{"formula": "cubic hafnium dioxide", "sg": "Fm-3m, cubic", "experiment": "HfO2 (phase not stated): electronic permittivity = 4 (refractive index squared)", "xc": "PBE", "min. optical phonon freq. at Γ (imag. as negative) [cm^-1]": 224.9, "relative permittivity ε_r (electronic contribution, averaged over directions)": 5.249}
{"formula": "ordered AlP0.375As0.625", "sg": "Pm, monoclinic", "xc": "PET-OMat-S (machine-learned potential)", "Θ_D (elastic) [K]": 426.9}
{"formula": "Li5Cl4Br", "sg": "R-3m", "xc": "PBEsol", "electron band mass [m₀]": 0.45}
{"formula": "CoHfLa2O6", "sg": "P4/mmm, tetragonal", "xc": "PBEsol", "average volume per atom [A^3/atom]": 12}
{"formula": "AlGa2N5Sc2", "sg": "C2/m, monoclinic", "xc": "r2SCAN", "directional harmonic mean hole mass ⟨1/m_h*⟩⁻¹ [m₀]": 0.595}
{"formula": "GaP2Sb", "sg": "P-4m2, tetragonal", "xc": "PET-OMAD-S (machine-learned potential)", "remark": "doubtful: the cell is unstable against strain in DFT", "elastic stiffness c11 [GPa]": 68.94, "elastic stiffness c12 [GPa]": 23.39, "elastic stiffness c13 [GPa]": 45.98, "elastic stiffness c33 [GPa]": 126.1, "elastic stiffness c44 [GPa]": -21.86}
{"formula": "NbSi4Ta2Zr", "sg": "Pmmm, orthorhombic", "case": "at a pressure of 3 GPa", "xc": "PET-OMat-S (machine-learned potential)", "average volume per atom [A^3/atom]": 16}
{"formula": "rock-salt TaC", "sg": "Fm-3m", "case": "-1.5% uniaxial strain along [001]", "experiment": "unstrained TaC (NaCl type, Fm-3m): density = 14.5 g/cm³ (X-ray density)", "xc": "PBEsol", "volumetric mass density [g/cm³]": 14.78, "mean nearest-neighbour distance [Å]": 2.188, "min. C–1NN distance [Å]": 2.188, "longest C–neighbour distance in the first coordination sphere [Å]": 2.226, "average Poisson strain [%]": 0.179}
{"formula": "rock-salt ErSb", "sg": "Fm-3m", "experiment": "volume = 28.46 Å³/atom (diffraction)", "xc": "PET-OMat-S (machine-learned potential)", "average volume per atom [A^3/atom]": 29}
{"formula": "zirconium(IV) sulfide", "sg": "P4_2/nmc, tetragonal", "xc": "PBEsol", "average volume per atom [A^3/atom]": 20}
{"formula": "ScInN2", "sg": "C2/m", "xc": "PET-MAD-S 1.6 (machine-learned potential)", "average volume per atom [A^3/atom]": 12}
{"formula": "RhRu5", "sg": "P-3m1, trigonal", "case": "(0001) biaxial strain, ε = +1.2%", "xc": "AM05", "average volume per atom [A^3/atom]": 14}
{"formula": "AlB2-type niobium diboride", "case": "uniaxial [0001] strain of +1%", "xc": "SevenNet-l3i5 (machine-learned potential)", "energy difference ΔE with respect to the unstrained lattice [meV/atom]": 0.844, "uniaxial stress (tension positive) [GPa]": 2.858}
{"formula": "selenium", "sg": "P3_121, trigonal", "experiment": "smallest direct gap = 1.95 eV (at an unstated temperature)", "xc": "HSE06", "calculated minimum direct band gap [eV]": 1.136}
{"formula": "GeN4Si2", "sg": "Pm, monoclinic", "case": "(100) biaxial strain, ε = -1%", "xc": "PBEsol", "average volume per atom [A^3/atom]": 11}
{"formula": "HfO6Pb2Ti", "sg": "P4/mmm, tetragonal", "case": "at a pressure of 2 GPa", "xc": "PBE", "calculated VBM–CBM gap [eV]": 1.6}
{"formula": "C5Si3Ta2", "sg": "P3m1, trigonal", "xc": "PBE", "density of states within about 0.2 eV of the Fermi energy [states/eV per atom]": 0.284}
{"formula": "As2Ga4PSb", "sg": "R3m, rhombohedral", "case": "(0001) biaxial strain, ε = +2%", "xc": "GFN1-xTB (tight binding)", "average volume per atom [A^3/atom]": 26}
{"formula": "Mg5S3Te2", "sg": "R3m", "xc": "PBE", "average volume per atom [A^3/atom]": 27}
{"formula": "C4NbTa4V", "sg": "C2/m, monoclinic", "xc": "WC", "remark": "doubtful: it includes the strain energy of another functional's geometry", "heat of formation [eV atom⁻¹]": -0.6}
{"formula": "Hf2HgN2", "sg": "P4mm, tetragonal", "xc": "rSCAN", "remark": "doubtful: it includes the strain energy of another functional's geometry", "heat of formation [eV atom⁻¹]": -1.0}
{"formula": "LiNi", "sg": "Pm-3m, cubic", "xc": "SevenNet-l3i5 (machine-learned potential)", "heat of formation [eV atom⁻¹]": 0.1}
{"formula": "ordered Mg0.75Zn0.25O", "sg": "Pm-3m, cubic", "xc": "LDA (VWN)", "calculated minimum direct band gap [eV]": 3.371}
{"formula": "magnesia", "experiment": "highest zone-centre phonon = 396 cm⁻¹ (rocksalt, single crystal, 300 K, infrared spectroscopic ellipsometry)", "xc": "PBE", "remark": "without LO-TO splitting", "maximum zone-center phonon frequency (no LO-TO splitting) [cm^-1]": 368}
{"formula": "Al5Ta3", "sg": "Pmmm, orthorhombic", "xc": "PET-OMAD-S (machine-learned potential)", "heat of formation [eV atom⁻¹]": -0.2}
{"formula": "L10 CoPt", "sg": "P4/mmm", "xc": "PBEsol", "remark": "without LO-TO splitting", "maximum zone-center phonon frequency (no LO-TO splitting) [cm^-1]": 224}
{"formula": "boron phosphate", "sg": "I222, orthorhombic", "case": "uniaxial [100] strain of -1.5%", "xc": "PBE+D3(BJ)", "remark": "doubtful", "directional harmonic mean hole mass ⟨1/m_h*⟩⁻¹ [m₀]": 3.382}
{"formula": "tetragonal BaTiO3", "sg": "P4mm", "case": "+2.4% biaxial strain in the (100) plane", "xc": "PW91", "remark": "doubtful: it includes the strain energy of another functional's geometry", "energy difference ΔE with respect to the unstrained lattice [meV/atom]": -8.878}
{"formula": "As3Ga2In", "sg": "P3m1, trigonal", "xc": "PET-OMat-S (machine-learned potential)", "heat of formation [eV atom⁻¹]": -0.3}
{"formula": "SnSSe", "sg": "P3m1", "xc": "r2SCAN+D3(BJ)", "length of lattice vector a [Å]": 3.743, "c-axis length [Å]": 30.41, "volumetric mass density [g/cm³]": 5.169, "mean nearest-neighbour distance [Å]": 2.632, "min. Sn–1NN distance [Å]": 2.593, "longest Sn–neighbour distance in the first coordination sphere [Å]": 2.689}
{"formula": "SnSi9", "sg": "Imm2", "xc": "PBEsol", "heat of formation [eV atom⁻¹]": 0.0}
{"formula": "AgAuCd2", "sg": "Fm-3m, cubic", "case": "cell parameters taken from Mg2AuAg", "xc": "PET-OMAD-S (machine-learned potential)", "remark": "without LO-TO splitting", "maximum zone-center phonon frequency (no LO-TO splitting) [cm^-1]": 149}